Simulation summary

C8H8OS2 (space group P-1), +0.5% biaxial strain in the (001) plane | HSE06+D3(BJ) | theoretical E_g: 2.8 eV
Ti7Fe4Co2 (space group C2/m), at 6 GPa | PBEsol | cell volume per atom: 13 Å³/atom
Ca2SbI (space group P3m1) | SCAN | cell volume per atom: 39 Å³/atom
ScNaS2O8 (space group C2/m) | PBEsol | threshold energy for strong absorption (10 per micrometer): 4.793 eV | reflectance at 589 nm: 7.466 % | RI at 589 nm: 1.752 | extinction coefficient k at 589 nm: 0.000 | RI at 193 nm: 2.020 | extinction coefficient k at 193 nm: 0.262 [experiment: ScNaS2O8 (β): refractive index 1.565 (single crystal, at 589 nm, least principal value)]
Pd2Pt2Al (space group I4/mmm) | r2SCAN | cell volume per atom: 15 Å³/atom
Ca5Au4Mg (space group P4/mmm) | rSCAN (remark: doubtful: it includes the strain energy of another functional's geometry) | formation energy per atom: -0.7 eV atom⁻¹
InSbS3 (space group P3m1) | LDA (remark: doubtful) | harmonic average of the effective mass of holes over crystal directions: 0.727 m₀
La2Mn2CGe2 (space group C2/m) | AM05 (remark: doubtful: the average over energy may be far from the value at the Fermi level itself, and can even change the other way) | near-Fermi-level density of states (DOS, window half-width ≈ 0.2 eV): 0.930 states/eV per atom
RbAlI4O12 (space group C2) | M06-HF | theoretical E_g: 11.0 eV
Au2Ge3 (space group P6_3/mmc) | HSE06 | near-Fermi-level density of states (DOS, window half-width ≈ 0.2 eV): 0.368 states/eV per atom
TlGaCl6 (space group C2) | HSE06+D3 | ⟨d⟩ from the Tl site to its 6 NNs: 2.590 Å
CrB-type MnB, +0.8% biaxial strain in the (010) plane | r2SCAN | magnetic moment per atom: 1.0 μB/atom [experiment: unstrained MnB (Cmcm): saturation moment per atom 0.77 μB (10 K, vibrating-sample magnetometry)]
Cs2NiRhS4 (space group P2/c), -2% uniaxial strain along [010] | r2SCAN+rVV10 | near-Fermi-level density of states (DOS, window half-width ≈ 0.4 eV): 0.291 states/eV per atom | spin polarisation of the electronic states near the Fermi level: 92.79 % | largest local spin magnetic moment μ_spin: 0.958 Bohr magnetons
Ba2AgIn4Al3 (space group P-4m2) | PET-OMat-S (machine-learned potential) | cell volume per atom: 27 Å³/atom
D022 TaPd3 (space group I4/mmm), at 5 GPa | r2SCAN | cell parameter a: 3.875 Å | unit-cell edge length c: 7.959 Å | volumetric mass density: 13.90 g/cm³ | mean nearest-neighbour distance: 2.740 Å | minimum first-shell distance around Ta: 2.740 Å | distance from tantalum to the furthest atom in its first coordination sphere: 2.777 Å [experiment: TaPd3 (TiAl3 type (DO22), I4/mmm) at ambient pressure: a = 3.89 Å]
BiHf5N4 (space group C2/m) | r2SCAN | near-Fermi-level density of states (DOS, window half-width ≈ 0.2 eV): 0.402 states/eV per atom
β-CuGaO2, -2.4% uniaxial strain along [001], other dimensions held | r2SCAN | theoretical E_g: 0.2 eV [experiment: unstrained CuGaO2 (Pna21): band gap 1.47 eV (powder, diffuse reflectance absorption edge)]
Hf6GeAs2 (space group P3) | HSE06 | theoretical E_g: 0.0 eV
FeIr2Al4 (space group I4/mmm) | BEEF-vdW | near-Fermi-level density of states (DOS, window half-width ≈ 0.4 eV): 0.360 states/eV per atom
ScV2 (space group P6/mmm), +1% biaxial strain in the (0001) plane | rSCAN | theoretical E_g: 0.0 eV
Ge5STe4 (space group R-3m) | WC (remark: doubtful: it includes the strain energy of another functional's geometry) | formation energy per atom: -0.2 eV atom⁻¹
Na2PtC6N6 (space group P-31m) | AM05 (remark: doubtful) | electron band mass: 3.09 m₀
Ni2MnTaO6 (space group R3) | PBEsol | formation energy per atom: -1.7 eV atom⁻¹
pseudobrookite Ga2TiO5 | LDA (remark: doubtful) | harmonic average of the effective mass of holes over crystal directions: 1.281 m₀